Simulation summary

r2SCAN+SOC run on PrCuPb in P63/mmc (remark: The undoped crystal's own electrons and holes change the coefficient by 10 μV/K or more up to 10²¹ per cm³ at 300 K, up to 10²¹ at 600 K and up to 10²¹ at 900 K, and the second set's often at heavier doping and lower temperature too. Those values, of which some even have their sign reversed, hang on the overlap, and on giving electrons and holes the same relaxation time. r2SCAN can close a real gap. In the DFT code and without spin-orbit coupling, HSE06 gives these bands no gap) finished: thermopower S (undoped, T = 300 K) = -7 μV/K, thermopower S (undoped, T = 600 K) = -16 μV/K, thermopower S (undoped, T = 900 K) = -22 μV/K
r2SCAN+rVV10 run on GeAsSe in C2/m finished: energy above the convex hull = 59 meV/atom, cohesive energy = 3.42 eV/atom, mass density = 5.04 g/cc; vs lab value: GeAsSe (Pnna): density 5.03 g/cm³ (X-ray density, X-ray diffraction)
HSE06+SOC run on CaAl2Te4 in P4/nbm finished: ni(900 K) = 6.3e+14 per cm³
r2SCAN+SOC run on PdSnSe4 in C2/m, mobile holes (h⁺) (remark: The undoped crystal's own electrons and holes change the coefficient by 10 μV/K or more up to 10¹⁹ per cm³ at 300 K, up to 10¹⁹ at 600 K and up to 10²⁰ at 900 K, and the second set's often at heavier doping and lower temperature too. Those values, of which some even have their sign reversed, hang on the gap, and on giving electrons and holes the same relaxation time. r2SCAN usually makes a gap too narrow. HSE06 gives these bands a gap of 0.32 eV) finished: Seebeck coefficient α for a doping density of 1e+18/cm³ at 300 K = 46 μV/K, Seebeck coefficient α for a doping density of 1e+19/cm³ at 300 K = 156 μV/K, Seebeck coefficient α for a doping density of 1e+20/cm³ at 300 K = 58 μV/K
r2SCAN+rVV10 run on ordered W0.5Mo0.5S2 in Cmm2 finished: distance between the nearest tungsten and sulfur atoms = 2.40 Å, distance between the nearest molybdenum and sulfur atoms = 2.41 Å
r2SCAN+U run on Mg2Mn2Ta2O9 in P-3c1 finished: Mg root mean square displacement (1D RMSD) at 0 K = 0.050 Å, Mn root mean square displacement (1D RMSD) at 0 K = 0.043 Å, Ta root mean square displacement (1D RMSD) at 0 K = 0.028 Å, O root mean square displacement (1D RMSD) at 0 K = 0.054 Å
r2SCAN run on BaSi4O9 in P-6c2, at 600 K finished: percentage ratio of third-order to harmonic forces under classical thermal sampling = 17, percentage contribution of four-phonon processes to the scattering of heat-carrying phonons = 12, tunnelling contribution as a percentage of thermal conductivity = 28
HSE06+SOC run on Ba4Zr3S10 in I4/mmm, mobile electrons finished: Seebeck coefficient α for a doping density of 1e+18/cm³ at 300 K = -436 μV/K, Seebeck coefficient α for a doping density of 1e+19/cm³ at 300 K = -240 μV/K, Seebeck coefficient α for a doping density of 1e+20/cm³ at 300 K = -65 μV/K
r2SCAN+rVV10 run on Y2MgSe4 in Fd-3m finished: averaged Y self-IFC = 129 N/m, averaged Mg self-IFC = 79 N/m, averaged Se self-IFC = 100 N/m
r2SCAN+rVV10 run on Cd(CH4N2S)2(SCN)2 (bis(thiourea) cadmium thiocyanate) in P-1 finished: phonon contribution to the Helmholtz free energy (T = 50 K) = 174 meV/atom, phonon contribution to the Helmholtz free energy (T = 100 K) = 172 meV/atom, phonon contribution to the Helmholtz free energy (T = 200 K) = 162 meV/atom, phonon contribution to the Helmholtz free energy (T = 298 K) = 147 meV/atom, phonon contribution to the Helmholtz free energy (T = 600 K) = 76 meV/atom, phonon contribution to the Helmholtz free energy (T = 1000 K) = -61 meV/atom
r2SCAN+U run on MnPtAsO6 in C2/c finished: root-mean-square displacement of arsenic atoms along a at 298 K = 0.052 Å, r.m.s. amplitude of vibration of arsenic parallel to the b axis at 298 K = 0.051 Å, u_rms,∥c(As, 298 K) = 0.063 Å, root-mean-square displacement of oxygen atoms along a at 298 K = 0.068 Å, r.m.s. amplitude of vibration of oxygen parallel to the b axis at 298 K = 0.069 Å, u_rms,∥c(O, 298 K) = 0.077 Å
r2SCAN+rVV10 and r2SCAN run on Janus SnSeS in P3m1 finished: maximum TSM electromechanical coupling k² = 0.3 %, maximum effective transverse piezoelectric coefficient e31,f = 0.20 C/m², maximum piezoelectric energy-harvesting figure of merit (FOM) = 0.24 GPa
r2SCAN+rVV10 run on P2Se in P21/m, at 600 K finished: a-axis lattice thermal conductivity of a single 100 nm grain = 1.7 W/mK, intragrain lattice thermal conductivity along b for a grain size of 100 nm = 7.8 W/mK, lattice thermal conductivity along the c axis within a single 100 nm grain = 0.57 W/mK
r2SCAN+U run on CuNiF6 in R-3 finished: Cu root mean square displacement (1D RMSD) at 298 K = 0.070 Å, Ni root mean square displacement (1D RMSD) at 298 K = 0.070 Å, F root mean square displacement (1D RMSD) at 298 K = 0.099 Å
r2SCAN run on MgGeAs2 (magnesium germanium diarsenide) in I-42d finished: highest polar longitudinal optical phonon frequency = 322 cm-1
r2SCAN run on GeTe (germanium monotelluride) in Pnma finished: fixed-lattice el-ph contribution to dE_g/dT at 300 K = 0.02 meV/K, band gap ZPR at fixed lattice parameters = -16 meV, electron-phonon renormalization of the band gap at 300 K (fixed lattice) = -4 meV
r2SCAN run on Zr9S2 in I41/amd finished: Zr-projected mean phonon frequency = 147 cm-1, S-projected mean phonon frequency = 272 cm-1
r2SCAN+rVV10 run on Al2TeSe4 in I4/m, absolute temperature 300 K finished: median mean free path Λ of thermal energy carriers = 52 nm, median vg (heat carriers) = 2.0 km/s, κ-weighted median phonon relaxation time = 23 ps
r2SCAN+U run on ZnCoF4 in P21/c finished: averaged Zn self-IFC = 175 N/m, averaged Co self-IFC = 209 N/m, averaged F self-IFC = 113 N/m
r2SCAN+SOC run on ordered W0.5Mo0.5Se2 in Cmm2, mobile electrons (remark: The undoped crystal's own electrons and holes change the coefficient by 10 μV/K or more up to 10¹⁸ per cm³ at 900 K, and the second set's often at heavier doping and lower temperature too. Those values hang on the gap, and on giving electrons and holes the same relaxation time. r2SCAN usually makes a gap too narrow. HSE06 gives these bands a gap of 1.43 eV) finished: Seebeck coefficient α for a doping density of 1e+18/cm³ at 600 K = -673 μV/K, Seebeck coefficient α for a doping density of 1e+19/cm³ at 600 K = -476 μV/K, Seebeck coefficient α for a doping density of 1e+20/cm³ at 600 K = -286 μV/K, Seebeck coefficient α for a doping density of 1e+21/cm³ at 600 K = -134 μV/K
r2SCAN+SOC run on Ca4Bi2O in I4/mmm, electrons (remark: The undoped crystal's own electrons and holes change the coefficient by 10 μV/K or more up to 10¹⁸ per cm³ at 900 K, and the second set's often at heavier doping and lower temperature too. Those values hang on the gap, and on giving electrons and holes the same relaxation time. r2SCAN usually makes a gap too narrow. HSE06 gives these bands a gap of 0.87 eV) finished: maximum S²σ/τ at 300 K for abs(S) ≥ 100 μV/K = 2.7 ×10¹⁰ W/(m K² s), maximum S²σ/τ at 600 K for abs(S) ≥ 100 μV/K = 8.2 ×10¹⁰ W/(m K² s), maximum S²σ/τ at 900 K for abs(S) ≥ 100 μV/K = 24 ×10¹⁰ W/(m K² s)
r2SCAN+U run on CrMoF6 in R-3, absolute temperature 600 K finished: percentage ratio of third-order to harmonic forces under classical thermal sampling = 26, percentage contribution of four-phonon processes to the scattering of heat-carrying phonons = 15, tunnelling contribution as a percentage of thermal conductivity = 9
HSE06+SOC run on ZnV2O6 (zinc metavanadate) in P-1, mobile electrons finished: Seebeck coefficient α for a doping density of 1e+18/cm³ at 600 K = -757 μV/K, Seebeck coefficient α for a doping density of 1e+19/cm³ at 600 K = -558 μV/K, Seebeck coefficient α for a doping density of 1e+20/cm³ at 600 K = -361 μV/K, Seebeck coefficient α for a doping density of 1e+21/cm³ at 600 K = -168 μV/K
r2SCAN run on SrSnTeO6 in P312 finished: volume per atom = 14.6 Å3/atom
r2SCAN run on CaAlSiO4F in C2/c, absolute temperature 600 K finished: 50% quantile of the κL-weighted phonon frequency distribution for a 100 nm grain size = 156 cm-1, 90% quantile of the κL-weighted phonon frequency distribution for a 100 nm grain size = 469 cm-1
HSE06+SOC run on cubic barium difluoride in Fm-3m, mobile holes (h⁺) (remark: The holes are so heavy that they may hop rather than move in bands, which the calculation assumes) finished: Seebeck coefficient α for a doping density of 1e+18/cm³ at 900 K = 958 μV/K, Seebeck coefficient α for a doping density of 1e+19/cm³ at 900 K = 760 μV/K, Seebeck coefficient α for a doping density of 1e+20/cm³ at 900 K = 562 μV/K, Seebeck coefficient α for a doping density of 1e+21/cm³ at 900 K = 363 μV/K
r2SCAN+rVV10 run on BaCu2SnSe4 (BCTSe) in Ama2, absolute temperature 300 K finished: median mean free path Λ of thermal energy carriers = 39 nm, median vg (heat carriers) = 1.9 km/s, κ-weighted median phonon relaxation time = 17 ps
HSE06 run on Hg2Nb2O7 in Fd-3m finished: ε∞ = 6.02, refractive index n = 2.45, refractive index anisotropy (Δn) = 0.000, sub-bandgap reflectance = 0.177, electronic polarizability = 21.5 Å³ per formula unit
r2SCAN+rVV10 run on AgCu2NbSe4 in P-42m, at 600 K finished: frequency below which phonons contribute 50% of κL = 26 cm-1, frequency below which phonons contribute 90% of κL = 58 cm-1
r2SCAN run on PrB2O4Cl in P-1 finished: volume per atom = 13.3 Å3/atom; vs lab value: volume 13.12 Å³/atom (diffraction)
HSE06+SOC run on NaAuF4 (sodium tetrafluoroaurate(III)) in I4/mcm, mobile electrons finished: Seebeck coefficient α for a doping density of 1e+18/cm³ at 900 K = -837 μV/K, Seebeck coefficient α for a doping density of 1e+19/cm³ at 900 K = -638 μV/K, Seebeck coefficient α for a doping density of 1e+20/cm³ at 900 K = -440 μV/K, Seebeck coefficient α for a doping density of 1e+21/cm³ at 900 K = -241 μV/K
r2SCAN+SOC run on CuAlTeSe in I212121 (remark: The undoped crystal's own electrons and holes change the coefficient by 10 μV/K or more up to 10¹⁸ per cm³ at 900 K, and the second set's often at heavier doping and lower temperature too. Those values hang on the gap, and on giving electrons and holes the same relaxation time. r2SCAN usually makes a gap too narrow. HSE06 gives these bands a gap of 1.70 eV) finished: thermopower S (undoped, T = 600 K) = -604 μV/K, thermopower S (undoped, T = 900 K) = -410 μV/K